* ordered Nb₂Se₁.₅S₁.₅ in P1̄, 2 + 2 superlattice: DFT (PBEsol) (remark: doubtful: the cells may differ in a second way, such as a distortion that only some of them made, so their differences needn't come from the stated change) D(E) averaged from about 0.4 eV below to about 0.4 eV above EF 0.437 states/eV per atom
* lautite (CuAsS): LAK (remark: doubtful: it includes the strain energy of another functional's geometry) E_f -0.30 eV atom⁻¹; vs expt.: formation enthalpy -64.3 kJ/mol, or -0.222 eV per atom (at 298 K, by electromotive force measurements)
* ZrTaV₂Ge₂ in P4mm: r2SCAN meta-GGA V/N 16.0 Å^3/atom
* Cs2Zn2AsP in P-6m2, 1 + 1 superlattice: DFT (PBEsol) conduction-band effective mass 0.33 m0
* MoPtSi in Pnma: SOGGA D(E) averaged from about 0.4 eV below to about 0.4 eV above EF 0.652 states/eV per atom
* L12 TiPd₃ in Pm3̄m: r2SCAN meta-GGA a 3.893 Å, ρ 10.33 g/cm3, avg. NN distance rNN 2.753 Å, mean nearest-neighbour (NN) distance of titanium for a coordination number of 12 2.753 Å; vs expt.: a = 3.82 Å (diffraction)
* ordered SrYO₂I₀.₅Br₀.₅ in P4mm, 2 + 2 superlattice: HSE06 hybrid DFT V/N 22.2 Å^3/atom
* BiSbO₄ in I4₁/a: TM V/N 13.6 Å^3/atom; vs expt.: BiSbO4 (C2/c): volume 12.86 Å³/atom (293 K, diffraction)
* ordered Ba₀.₅Sr₀.₅InSnH in Pc, 2 + 2 superlattice: HSE06 hybrid DFT mean nearest-neighbour (NN) distance of strontium for a coordination number of 3 2.711 Å, mean nearest-neighbour (NN) distance of barium for a coordination number of 3 2.791 Å
* Fe3Ir in P63/mmc: r2SCAN meta-GGA theoretical band-gap energy 0.00 eV
* TiCdMg2 in P4/mmm: DFT-LDA (remark: doubtful: it includes the strain energy of another functional's geometry) E_f 0.02 eV atom⁻¹
* ordered ZrIn₀.₅Al₀.₅ in Cmmm: HSE06 hybrid DFT theoretical band-gap energy 0.00 eV
* Rb₂Pt₃Se₄ in Fmmm: PET-OMat-S (machine-learned potential) Debye temperature from elastic wave velocities 96.67 K
* PbSnSSe in Cm: rev-vdW-DF2 E_f -0.54 eV atom⁻¹
* ordered Cr₂As₀.₅P₀.₅ in P4/nmm, 2 + 2 superlattice: HSE06 hybrid DFT (remark: not the ground state) magnetic moment per atom 2.21 μ_B/atom
* Mg2ZrTiO6 in R3, 2 + 2 superlattice: r2SCAN meta-GGA conduction-band effective mass 4.72 m0
* ordered NiZr₀.₅Ti₀.₅ in C2/m, 2 + 2 superlattice: PET-OMat-S (machine-learned potential) bulk elastic modulus 141 GPa
* NbS in P-6m2: HSE06 hybrid DFT theoretical band-gap energy 0.00 eV
* ordered PtPdNiAl₀.₅Ga₀.₅ in Pmmm, 2 + 2 superlattice: DFT (PBEsol) E_f -0.53 eV atom⁻¹
* Fe₂GaGe in Fm3̄m: DFT (PBEsol) V/N 11.7 Å^3/atom
* 1T-TaS2 in P-3m1: HSE06+D3(BJ) E_f -1.25 eV atom⁻¹; vs expt.: TaS2 (phase not stated): formation enthalpy -354 kJ/mol (298.15 K)
* MgIrRuCoC in Pmm2, 2 + 2 superlattice: DFT (PBEsol) mean nearest-neighbour (NN) distance of iridium for a coordination number of 2 2.020 Å
* Ti4PdCu in Cmmm: DFT (PBEsol) V/N 15.3 Å^3/atom
* Cs₂BiSbS₄ in R3m, 1 + 1 superlattice: PET-OMAD-S (machine-learned potential) G_Hill 19.00 GPa, aggregate Young's modulus Y (VRH) 48.94 GPa, elastic stiffness coefficient c11 59.63 GPa, elastic stiffness coefficient c12 25.20 GPa, elastic stiffness coefficient c13 25.58 GPa, elastic stiffness coefficient c33 76.49 GPa
* HfPdSi in Pnma: HISS V/N 15.9 Å^3/atom; vs expt.: volume 16.05 Å³/atom (diffraction)
* ordered HfRuSi₀.₅Ge₀.₅ in P6̄m2, 1 + 1 superlattice: HSE06 hybrid DFT V/N 16.2 Å^3/atom
* Zr₄RuRh₃ in Amm2: r2SCAN meta-GGA a 4.436 Å, b lattice parameter 3.284 Å, cell parameter along the c axis 19.66 Å, ρ 8.983 g/cm3, avg. NN distance rNN 2.713 Å, mean nearest-neighbour (NN) distance of zirconium for a coordination number of 5 2.758 Å
* VWB₄ in Pmmm, 1 + 1 superlattice: DFT (PBEsol) bulk elastic modulus 322 GPa
* Au₂In₃ in P3̄m1: DFT (PBEsol) E_f -0.18 eV atom⁻¹
* Th2CuAgAsPO2 in Pm, 2 + 2 superlattice: DFT (PBEsol) optical reflectance for 589 nm light 45.58 %, refractive index n (λ = 589 nm) 4.562, imaginary refractive index (589 nm) 1.612, refractive index n (λ = 193 nm) 2.205, imaginary refractive index (193 nm) 1.863
* ZrSnPt₂S₂Se₆ in Pm, 2 + 2 superlattice: rev-vdW-DF2 V/N 22.9 Å^3/atom
* SrCuGe₂ in Cmcm: PET-MAD-S 1.6 (machine-learned potential) V/N 20.6 Å^3/atom